DFT results

Calculations on Pt3In (100) (I4/mmm) (4.1 Å film) with HSE06 yield a mean density of states in a window of roughly ±0.2 eV centred on EF of 0.601 states/eV per atom.

Calculations on La2Pt3InGe4 (P-4m2) with rev-vdW-DF2 yield a mean density of states in a window of roughly ±0.4 eV centred on EF of 0.330 states/eV per atom.

With BLYP, we obtain for Se-site Cl in Cu2CdSnS2Se2 (Fmm2) (1 in 8) (remark: doubtful: it includes the strain energy of another functional's geometry) an energy of substitution of -0.01 eV.

With EAM (force field), we obtain for CoPt5Cu4 (P4/mmm) an arithmetic mean of the Voigt and Reuss shear moduli of 55.06 GPa, a Hill Young's modulus EH of 151.4 GPa, a c11 of 293.1 GPa, a c12 of 139.2 GPa, a c13 of 181.8 GPa and a c33 of 223.5 GPa.

Calculations on neutral H in an interstitial position in ZrNbN2 (P6_3mc) (32-atom cell, from the pure elements) with PBEsol (remark: doubtful) yield an E_form of 1.06 eV.

With r2SCAN, we obtain for SnSi4C (Cm) an a-axis lattice constant of 10.28 Å, a b lattice parameter of 3.697 Å and a unit-cell edge length c of 12.43 Å.

With BEEF-vdW, we obtain for Ca3Ga2Ge2 (Immm) a mean density of states in a window of roughly ±0.2 eV centred on EF of 0.259 states/eV per atom.

With DD-RSH-CAM, we obtain for Cu-site Nb in 3R delafossite YCuO2 (25% Nb) a total spin magnetic moment of the cell of 2 μ_B.

Calculations on Ta-site Hf in TaCuGa2 (P4/mmm) (1 in 8) with HSE06 yield an energy of substitution of -0.83 eV.

With r2SCAN+D3(BJ)-ATM, we obtain for neutral antisite Cu on the S sublattice (next to 4 Sc) in Sc5CuS8 (F-43m) (28-atom cell, from the pure elements) an E_form of 5.86 eV.

Calculations on Sn5BiSb4 (I4/mmm) with r2SCAN+D3(BJ) yield a mean density of states in a window of roughly ±0.2 eV centred on EF of 0.507 states/eV per atom.

With PBEsol, we obtain for Al-site In (site 2 of 2) in Ga2AlAs3 (R3) (1 in 4) an energy of substitution of 0.58 eV.

Calculations on a (001) film of CeTeCl (about 8 Å thick) with TASK yield a net magnetic moment μ of 0.33 Bohr magnetons per atom.

With r2SCAN, we obtain for CaLaZn (110) (I4mm) (5.1 Å film) a mean nearest-neighbor separation of 3.012 Å, a film thickness measured between the outermost atomic centers of 2.673 Å and a minimum nearest-neighbour distance of 2.963 Å.

With r2SCAN+SOC, we obtain for TiAgAl2 (I-4m2) a mean density of states in a window of roughly ±0.2 eV centred on EF of 0.731 states/eV per atom and a ⟨vF⟩ of 4.078 10⁵ m/s.

Calculations on Cd2Hg2Se3Te (R3m) with HSE06 yield a computed E_LUMO − E_HOMO of 0.118 eV.

Calculations on Sc2RuAl3 (10-10) (P6_3/mmc) (13.7 Å film) with MACE-MPA-0 (machine-learned potential) yield a surface energy of 1.40 J/m^2.

With HSE06, we obtain for K-site Rb in KCdCO3F (P-6c2) (1 in 6) a computed largest spacing between adjacent energy levels near the Fermi level of 4.944 eV and a computed E_LUMO − E_HOMO of 4.944 eV. When undoped KCdCO3F (P-6m2) is measured, the optical gap is 5.11 eV (powder, diffuse reflectance).

Calculations on Hf2NiC (001) (Cmcm) (5.1 Å film) with r2SCAN yield a mean nearest-neighbor separation of 2.268 Å, a film thickness measured between the outermost atomic centers of 3.567 Å and a minimum nearest-neighbour distance of 2.146 Å.

Calculations on a sheet of Hf3TiS8 (R-3m) (1 layer) with HSE06+D3 yield an E_vac − E_VBM of 6.83 eV.

With PBEsol, we obtain for orthorhombic CaVO3 (Pnma) a mean density of states in a window of roughly ±0.4 eV centred on EF of 0.396 states/eV per atom.

With PET-OMat-S (machine-learned potential), we obtain for neutral antisite Ru on the Se sublattice in pyrite-type ruthenium diselenide (24-atom cell, Se-rich) an E_form of 4.26 eV.

With HSE06, we obtain for Ga-site Al (next to 6 Ga, 3 Rh, 4 Ru and 1 Sc) in ScRu2RhGa4 (R-3m) (1 in 16) a mean density of states in a window of roughly ±0.4 eV centred on EF of 0.227 states/eV per atom.

Calculations on Ag2Cu7 (R-3) with r2SCAN-L yield a computed band gap Eg of 0.00 eV.

With PET-OMAD-S (machine-learned potential), we obtain for Pt5Ag (Cmmm) a bulk elastic modulus of 234 GPa.

With PBEsol+D3, we obtain for a sheet of Bi2Sb3GaTe9 (Cm) (2 layers) a computed direct gap Eg,dir of 0.386 eV.

With r2SCAN, we obtain for P-site Te in TiPt5P (P4/mmm) (1 in 4) an a-axis lattice constant of 3.946 Å, a unit-cell edge length c of 7.079 Å, an average distance from the impurity site to the 8 nearest atoms of 2.616 Å and an atomic volume change ΔΩ/Ω0 of 3.612 %.

With PBEsol, we obtain for FrRbK2BrCl3 (Pm) an orientationally averaged electronic relative permittivity εr,∞ of 2.526 and a n_avg (long-wavelength limit, mean over directions) of 1.589.

Calculations on a (110) film of LaScAgGa (about 13 Å thick, with Sn for the outermost Ga) with r2SCAN yield a mean density of states in a window of roughly ±0.2 eV centred on EF of 0.849 states/eV per atom.

With LDA, we obtain for GaAl2As2Sb (010) (Imm2) (18.5 Å film) an E_vac − E_VBM of 4.94 eV.

Calculations on Mg-site W in MgCN2 (magnesium cyanamide) (R-3m) (1 in 13) with LC-ωPBE yield a total spin magnetic moment of the cell of 2 μ_B and a highest spin magnetic moment among all atomic sites of 1.709 μ_B.

With r2SCAN+rVV10, we obtain for elpasolite Rb2NaNiF6 (110) (11.8 Å film) an E_vac − E_VBM of 6.19 eV.